Calculations on CdAu₂Pr in No. 225 (+0.75% biaxial strain in the (001) plane) with r²SCAN (remark: not the ground state) yield a net magnetization of 0.61 μ_B/atom.
With HSEsol, we obtain for magnesium germanium nitride in No. 160 a theoretical direct band gap of 1.403 eV. Experimentally, MgGeN2 (Pna21) has a band gap of 4.28 eV (film, optical transmittance).
With PBE, we obtain for CaTa2O6 in P42/mnm (+2.4% biaxial strain in the (100) plane) a c-axis length of 9.863 Å, a density of 6.962 g cm⁻³, an average nearest-neighbour interatomic distance of 2.048 Å, a minimum first-shell coordination distance d_min of Ta of 2.013 Å, a longest Ta–neighbour distance in the first coordination sphere of 2.042 Å and an εzz (z normal to the (100) plane) of -2.567 %.
Calculations on ordered Ba₀.₅Sr₀.₅F₂ in No. 129 with SevenNet-0 (machine-learned potential) yield a V/N of 18.8 Å^3/atom.
Calculations on TaSi3C4 in P3m1 with PBE (remark: doubtful: the average over energy may be far from the value at the Fermi level itself, and can even change the other way) yield a DOS near EF (about ±0.4 eV) of 0.149 states/eV per atom.
Calculations on ordered Ge₂.₅Si₀.₅N₄ in No. 6 (+1.5% uniaxial strain along [010]) with PBE yield a strain energy Es of 3.054 meV atom⁻¹ and an axial stress under uniaxial loading (tensile positive) of 5.388 GPa.
With PBEsol, we obtain for InScO₃ in No. 161 (+0.5% biaxial strain in the (10-10) plane) a V/N of 12.2 Å^3/atom.
With PBE, we obtain for Ni₂CoFeB₄ in No. 25 a unit cell dimension a of 2.919 Å, a b of 2.991 Å, a c-axis length of 7.324 Å, a density of 7.151 g cm⁻³, an average nearest-neighbour interatomic distance of 1.952 Å and a minimum first-shell coordination distance d_min of Fe of 2.076 Å.
Calculations on AuIn4 in Ccce (+1% biaxial strain in the (010) plane) with SCAN yield a DOS near EF (about ±0.2 eV) of 0.370 states/eV per atom.
With PBE, we obtain for Hg₃SnSe₂Te₂ in No. 12 a V/N of 27.9 Å^3/atom.
With PBEsol, we obtain for Ti₂LaLiO₆ in No. 121 (at 3 GPa) (remark: doubtful) a hole eff. mass (directional harmonic avg.) of 2.441 m_0.
With HSE06, we obtain for Cd₂AsBr in No. 156 (+1% biaxial strain in the (0001) plane) a theoretical band gap Eg of 0.00 eV.